Computed values

Task: estimate the HSE06+D3 result for orthorhombic Al₄O₅Cl₂ in Immm, orthorhombic.
Answer: computed band gap 5.92 eV

Task: estimate the DFT-HSE06 result for monoclinic TiS₃ in P2₁/m, monoclinic.
Answer: computed band gap 1.04 eV
When it is measured, the band gap is 1.07 eV (optical absorption).